YTeF (P6$_{3}$mc) by PBEsol → bulk modulus 62 GPa
TaS (P63/mmc) by MACE-MPA-0 (machine-learned potential) → volume 15.5 Å³/atom
stibnite-type bismuth sulfide by r2SCAN+D3(BJ) → volume 25.0 Å³/atom [measured: volume 25.36 Å³/atom (diffraction)]
PtSBr$_{2}$ (P2$_{1}$/m) by HSE06 → calculated band gap 2.09 eV
ordered Cs$_{1.5}$Rb$_{0.5}$S (P-4m2) by LDA (remark: doubtful: it includes the strain energy of another functional's geometry) → formation energy -1.14 eV/atom
Al$_{5}$P$_{2}$As$_{2}$Sb (R3m), external pressure of 3 GPa by MACE-MPA-0 (machine-learned potential) → volume 22.5 Å³/atom
strontium titanate (Pnma), fixed CaTiO$_{3}$ cell by r2SCAN → calculated band gap 2.47 eV [measured: unstrained SrTiO3 (Pm-3m): band gap 3.2 eV (298 K)]
InCdTi$_{10}$ (C2/m) by HSE06 → bulk modulus 114 GPa
Ti3Hf (Amm2) by r2SCAN → volume 18.6 Å³/atom
Bi$_{4}$Sr$_{4}$Rb$_{3}$K (I4mm) by DD-RSH-CAM → calculated band gap 1.47 eV
InBa$_{2}$AsO$_{6}$ (Fm-3m) by HSE06 → calculated smallest direct gap 1.774 eV
1T-palladium diselenide (P-3m1), external pressure of 10 GPa by PBEsol → lattice constant a 3.664 Å, lattice constant c 4.481 Å, density 8.426 g/cm³, mean distance to the nearest neighbour 2.475 Å, shortest distance from Pd to its first shell of neighbours 2.475 Å, longest distance from Pd to its first shell of neighbours 2.475 Å [measured: PdSe2 (distorted pyrite-type orthorhombic, Pbca) at ambient pressure: density 6.77 g/cm³]
PbSnCl$_{2}$I$_{2}$ (P-1) by DD-PBE0 → calculated smallest direct gap 3.355 eV
magnesium hafnate (R3c) by GW (G0W0@r2SCAN) → calculated band gap 7.36 eV
CdLi$_{2}$GeSe$_{2}$Te$_{2}$ (Fmm2), +1% (010) biaxial strain by r2SCAN → lowest optical phonon at the zone centre (negative if imaginary) 43.46 cm⁻¹
CaSr$_{2}$SbCl$_{3}$ (P4/mmm) by PET-OMAD-S (machine-learned potential) → volume 32.6 Å³/atom
Al$_{4}$FeMn$_{3}$ (P4/mmm), biaxially strained by +3% in the (110) plane, cell otherwise fixed by v2-sregTM → magnetic moment 0.90 μB/atom
GaAl4N2As3 (R3m), +1.5% biaxial strain in the (0001) plane, other dimensions held by PBEsol → calculated band gap 0.00 eV
LaHBrI (P63mc) by rVV10 → lowest optical phonon at the zone centre (negative if imaginary) 19.27 cm⁻¹
Ba2AgCuS4 (C2/m), on the lattice of Sr2AgCuS4 by HSE06 → calculated band gap 0.67 eV
NbHf$_{2}$Ge (P4/mmm) by LDA → density of states within about 0.2 eV of the Fermi level 0.702 states/eV per atom, mean Fermi velocity 3.735 10⁵ m/s
ZnSrOTe (P6$_{3}$mc), +1.5% (10-10) biaxial strain by r2SCANh → calculated smallest direct gap 2.822 eV
IrRuTiCd (Imm2) by PBEsol → density of states within about 0.4 eV of the Fermi level 0.895 states/eV per atom, highest zone-centre vibration of the computed cell 228.7 cm⁻¹
PbCuSr (I4$_{1}$md) by HSEsol → density of states within about 0.2 eV of the Fermi level 0.423 states/eV per atom